Calculated properties

Compound	Symmetry	Case	Method	Calculated band-gap energy [eV]	experimental value
ordered In1.5Al0.5O3	Cm	-	LDA	0.9	-
NaBiZr2O6	P4/mmm	with the lattice vectors of NaBiTi2O6	HSE06	3.9	-
Li8TiGeO8	Amm2	with the lattice vectors of Li8SiGeO8	LDA	4.6	-
Li2TaNbO6	R3	-	HSE06@PBE	6.0	-
HfSe2	-	sheet	HSE06	1.3	-
C	-	sheet, +2% uniaxial strain in its plane, at right angles to a shortest lattice vector, other dimensions held	r²SCAN	0.0	-
SnTiN2	R-3m	at 15 GPa	LAK	0.0	-
In2AlGaP3As	Pmm2	-	HSE06@PBE	1.5	-
TiSi3O8	R3m	strained +2.25% in shear between [0001] and [1-100]	PBE	4.3	-
germanium(II) oxide	Pmn21	-	HSE06@PBE	1.8	-
VO2	P42/mnm	on the lattice of TaO2	PW91	0.0	unstrained VO2 (P21/c): band gap = 0.6 eV (298 K)
ordered GeS0.375Se0.625	C2/m	external pressure of 0.5 GPa	r²SCAN	0.0	-
rock-salt ScN	Fm-3m	+2% biaxial strain in the (001) plane	HSE06	0.9	unstrained ScN (Fm-3m): band gap = 0.9 eV
Ba2SrSi6N2O12	P3	external pressure of 12 GPa	HSE06@PBE	6.8	-
Au4PbSnP4	Amm2	-2.25% biaxial strain in the (001) plane, other dimensions held	PBE	0.0	-
Ag9InGeBi	P3m1	-	PBE	0.0	-
CuAu-ordered Ga0.5Al0.5N	P-4m2	external pressure of 12 GPa	HSE06@PBE	4.7	-
ordered GaSe0.5S0.5	P63mc	uniaxially strained by -1% along [1-100]	PBE+D3(BJ)	1.2	-
WSTe	R3m	strained +0.75% in shear between [0001] and [1-100]	PBE0@PBE	1.5	-
Mn2FePd	P4/mmm	with the lattice vectors of Mn2FeNi	optB88-vdW	0.0	-
WSSe	P-3m1	P-3m1 ordering, 15% unlike pairs	rev-vdW-DF2	0.8	WSSe (P3m1): optical gap = 1.89 eV (film, 1 layer, 4 K, reflectance contrast and photoluminescence)
ordered ZrGe0.75Sn0.25	P3m1	(0001) plane strained biaxially by +1.2%	PBEsol	0.0	-
magnesium aluminum oxide	R3m	(0001) plane strained biaxially by -1%	LAK	5.8	-
ordered ZnS0.5Te0.5	R3m	(0001) plane strained biaxially by +1.6%	PBE+D3	0.3	unstrained ZnS0.5Te0.5 (alloy): band gap = 2.36 eV
ordered Ga0.25Sc0.75N	Pmm2	-	PBE	1.1	-
MgZn6Se7	R3m	(0001) plane strained biaxially by +0.8%	PBE	1.2	-
Ge2BiSb3Te8	Pm	+4.5% shear strain between [100] and [010]	HSE03	0.0	-
rubidium trisulfide	Cmc21	with the lattice vectors of K2S3	HSEsol	2.4	-
CoSn	Pm-3m	-	LDA	0.0	CoSn (P6/mmm): band gap = 0 eV (metallic, no gap)
cubic strontium stannate	-	-	PBE	1.1	SrSnO3 (Pnma): band gap = 4.0 eV (approximate value)
Al4TeSeS2	P3m1	+3% uniaxial strain along [11-20]	PBE+D3(BJ)	0.2	-
Cd2HgZn3S6	P3m1	on the lattice of Cd2HgZn3Se6	HSE06@PBE	1.5	-